DFT results

With r2SCAN, we obtain for Rh2MnSi (space group Fm-3m) a largest atomic magnetic moment of 3.82 μ_B, a μ0M of 1.11 T, a Fermi-level spin polarization magnitude of 88 % and an energy gain of the FM state over the most stable alternative spin configuration of 97 meV per magnetic atom. Calculations on CrHf8B18 (space group R-3m) with r2SCAN yield a largest atomic magnetic moment of 2.56 μ_B, a μ0M of 0.11 T, a Fermi-level spin polarization magnitude of 66 % and an energy gain of the FM state over the most stable alternative spin configuration of 46 meV per magnetic atom. With r2SCAN+U+rVV10, we obtain for Cu5Ca2O7 (space group P2/m) a largest atomic magnetic moment of 0.62 μ_B and a μ0M of 0.00 T. Calculations on V3Ca5O13 (space group P63/m) with r2SCAN yield a largest atomic magnetic moment of 0.88 μ_B, a μ0M of 0.00 T and an energy gain of the FM state over the most stable alternative spin configuration of -12 meV per magnetic atom. Calculations on GaSc2FeCoO7 (space group Pmma) with r2SCAN+U yield a largest atomic magnetic moment of 3.81 μ_B, a μ0M of 0.00 T and an energy gain of the FM state over the most stable alternative spin configuration of -126 meV per magnetic atom. Calculations on LaMn3AlN4 (space group P2/m) with r2SCAN yield a largest atomic magnetic moment of 3.51 μ_B, a μ0M of 0.01 T, a Fermi-level spin polarization magnitude of 8 % and an energy gain of the FM state over the most stable alternative spin configuration of -361 meV per magnetic atom. Calculations on Mn2V4C3 (space group P4/mmm) with r2SCAN yield a largest atomic magnetic moment of 2.52 μ_B, a μ0M of 0.44 T and a Fermi-level spin polarization magnitude of 10 %. Calculations on GaScCuO4 (space group R3m) with r2SCAN+U (remark: the magnetic order is undecided) yield a largest atomic magnetic moment of 0.73 μ_B, a μ0M of 0.15 T and an energy gain of the FM state over the most stable alternative spin configuration of 0.0 meV per magnetic atom. With r2SCAN, we obtain for PdVSe2 (space group C2/m) a largest atomic magnetic moment of 1.91 μ_B, a μ0M of 0.00 T, a Fermi-level spin polarization magnitude of 0.00 % and an energy gain of the FM state over the most stable alternative spin configuration of -20 meV per magnetic atom. With r2SCAN+U, we obtain for WNi2O5 (space group P-1) (remark: the magnetic order is undecided) a largest atomic magnetic moment of 1.69 μ_B, a μ0M of 0.27 T and an energy gain of the FM state over the most stable alternative spin configuration of -10 meV per magnetic atom. With r2SCAN, we obtain for LiMnAl2 (space group P4/mmm) a largest atomic magnetic moment of 3.20 μ_B, a μ0M of 0.00 T, a Fermi-level spin polarization magnitude of 0.00 % and an energy gain of the FM state over the most stable alternative spin configuration of -49.8 meV per magnetic atom. Calculations on SnMnZn2O6 (space group P-1) with r2SCAN+U+rVV10 yield a largest atomic magnetic moment of 2.64 μ_B, a μ0M of 0.00 T and an energy gain of the FM state over the most stable alternative spin configuration of -3 meV per magnetic atom. With r2SCAN+U, we obtain for Ni2O5Se (space group I41/amd) a largest atomic magnetic moment of 1.69 μ_B, a μ0M of 0.00 T and an energy gain of the FM state over the most stable alternative spin configuration of -8.9 meV per magnetic atom. Calculations on VO2 (space group P4/nmm) with r2SCAN+U yield a largest atomic magnetic moment of 0.70 μ_B, a μ0M of 0.00 T and an energy gain of the FM state over the most stable alternative spin configuration of -25 meV per magnetic atom. With r2SCAN+U+rVV10, we obtain for NiW2O7 (space group Pnna) (remark: the magnetic order is undecided) a largest atomic magnetic moment of 1.71 μ_B, a μ0M of 0.00 T and an energy gain of the FM state over the most stable alternative spin configuration of 0.0 meV per magnetic atom. Calculations on MnZnN2 (space group P1) with r2SCAN yield a largest atomic magnetic moment of 3.04 μ_B, a μ0M of 0.00 T, a Fermi-level spin polarization magnitude of 0.00 % and an energy gain of the FM state over the most stable alternative spin configuration of -17 meV per magnetic atom. Calculations on Sn2VO6 (space group P21/c) with r2SCAN+U+rVV10 (remark: the magnetic order is undecided) yield a largest atomic magnetic moment of 0.81 μ_B, a μ0M of 0.12 T and an energy gain of the FM state over the most stable alternative spin configuration of 0.0 meV per magnetic atom. With r2SCAN, we obtain for FeBaTe3 (space group P1) a largest atomic magnetic moment of 3.11 μ_B, a μ0M of 0.00 T and an energy gain of the FM state over the most stable alternative spin configuration of -73 meV per magnetic atom. Calculations on PdV3Sb3 (space group Cm) with r2SCAN+rVV10 yield a largest atomic magnetic moment of 2.20 μ_B, a μ0M of 0.00 T, a Fermi-level spin polarization magnitude of 0.00 % and an energy gain of the FM state over the most stable alternative spin configuration of -146.2 meV per magnetic atom. When CrSiTe3 (R-3) is measured, the ordered moment is 2.86 μB (layered rhombohedral, single crystal, for Cr, 2 K, dc magnetization) and the saturation moment per atom is 0.6 μB (layered van der Waals honeycomb, single crystal, 2 K, isothermal magnetization). Calculations on CrSiTe3 (space group R-3) with r2SCAN+rVV10 yield a largest atomic magnetic moment of 3.20 μ_B, a μ0M of 0.25 T and an energy gain of the FM state over the most stable alternative spin configuration of 1 meV per magnetic atom. Calculations on In3Ti2S8 (space group Imm2) with r2SCAN yield a largest atomic magnetic moment of 0.39 μ_B, a μ0M of 0.00 T and an energy gain of the FM state over the most stable alternative spin configuration of -3 meV per magnetic atom. With r2SCAN, we obtain for Ti5Mn4Al (space group P4/m) a largest atomic magnetic moment of 1.81 μ_B, a μ0M of 0.22 T and a Fermi-level spin polarization magnitude of 65 %. Calculations on In2Co2Si3 (space group P-3m1) with r2SCAN yield a largest atomic magnetic moment of 0.95 μ_B and a Fermi-level spin polarization magnitude of 1 %. Measurements on Fe2O3 (R-3c) find an ordered moment of 4.9 μB (α, for Fe, 4.2 K) and a saturation magnetisation of 0.003 T (α, 298 K, canted antiferromagnet, weak moment). Calculations on hematite (Fe2O3) with HSE06 yield a largest atomic magnetic moment of 3.93 μ_B, a μ0M of 0.00 T and an energy gain of the FM state over the most stable alternative spin configuration of -245.4 meV per magnetic atom.